NaCuCdS₂ in P3m1, under an applied pressure of 1.5 GPa
functional: HSE06
electron effective mass: 0.21 mₑ

Al₃B₃Sb₄As₂ in P3m1, (0001) biaxial strain, ε = -0.8%
functional: HSE06
calculated electronic band gap: 0.00 eV

Lu₃RuGa₂Zn₃ in P6̄2m
functional: HSE06
minimum optical phonon frequency ω_min at the Γ point (imaginary modes negative): 47.01 cm-1

Li₂CP₂ in I4/mmm
functional: PBEsol
remark: doubtful
one-third of the trace of the high-frequency dielectric tensor: 8.880
static refractive index n(0) averaged over directions: 2.980

MnPt15 in Pm-3m
functional: SevenNet-l3i5 (machine-learned potential)
remark: without LO-TO splitting
top zone-centre optical mode: 201 cm-1

ε-InSe, +3.6% strain applied along the [112̄0] axis
functional: GW (G0W0 from HSE06)
calculated Eg (direct): 1.260 eV
experiment: unstrained InSe (P-6m2): band gap = 1.31 eV (4 K, near-band-edge photoluminescence peak)

K2NiF4-type Sr₂HfO₄
functional: PBEsol
atomic volume: 15.0 Å³/atom

CuAg₃Au₃In₅ in P3m1
functional: HSEsol
calculated electronic band gap: 0.00 eV

Rb₂Au₂SeS₅ in C2
functional: HSE06
ρ: 4.259 g/cm³
mean nearest-neighbour distance: 2.416 Å
a-axis lattice constant: 6.464 Å
b lattice parameter: 13.10 Å
unit cell dimension c: 7.598 Å
β (conventional cell): 103.0 degrees

BaIrIn₂ in Cmcm, (001) biaxial strain, ε = -1%
functional: r²SCAN
atomic volume: 26.1 Å³/atom
experiment: unstrained BaIrIn2 (Cmcm): volume = 25.71 Å³/atom (diffraction)

GdNi₄Ga₂Al in R3̄m
functional: SevenNet-0 (machine-learned potential)
atomic volume: 14.6 Å³/atom

La₆GeBi₂ in Amm2
functional: SevenNet-0 (machine-learned potential)
remark: doubtful
minimum optical phonon frequency ω_min at the Γ point (imaginary modes negative): 27.87 cm-1

Mg6Si2NF in Fm-3m, -1.6% biaxial strain in the (111) plane
functional: TPSS
strain energy: 3.973 meV per atom
mean biaxial stress (tension positive): -2.500 GPa

EuMg₅ in P6/mmm
functional: SevenNet-l3i5 (machine-learned potential)
minimum optical phonon frequency ω_min at the Γ point (imaginary modes negative): 44.76 cm-1

WSe2 in P-6m2
functional: DD-RSH-CAM
calculated electronic band gap: 1.62 eV
experiment: WSe2 (2H, P63/mmc): band gap = 1.3 eV (time-resolved ARPES)

Mo₃VS₈ in P6̄m2, ε_biax = +1.5% in the (0001) plane, all other strains zero
functional: PBEsol
calculated electronic band gap: 0.00 eV

C₆H₁₂As₂O₈ in P1̄
functional: rVV10
shear modulus (VRH average): 6.11 GPa
E_VRH: 15.91 GPa
isotropic Poisson ratio (VRH): 0.302

BeCu₂SiTe₄ in I4̄2m
functional: AM05
atomic volume: 24.7 Å³/atom

In3GaTe4, sheet, +1.5% uniaxial strain along a shortest lattice vector
functional: r²SCAN
electron effective mass: 0.20 mₑ

NbAlCo in P63/mmc
functional: PBEsol
DOS near EF (about ±0.2 eV): 0.488 states/eV per atom
shear modulus (VRH average): 64.83 GPa
E_VRH: 174.8 GPa
second-order elastic constant C11: 289.4 GPa
second-order elastic constant C12: 205.6 GPa
second-order elastic constant C13: 101.5 GPa

TiOF in P4₁2₁2
functional: HSE06
remark: doubtful
calculated electronic band gap: 1.83 eV

InGa4P2As3 in Imm2
functional: HSE06
calculated electronic band gap: 1.35 eV

MnPtCo₄ in Cmmm
functional: HSE06
total magnetic moment per atom: 2.09 μB/atom

NbCu2Al in P4/mmm
functional: PBEsol
minimum optical phonon frequency ω_min at the Γ point (imaginary modes negative): 150.3 cm-1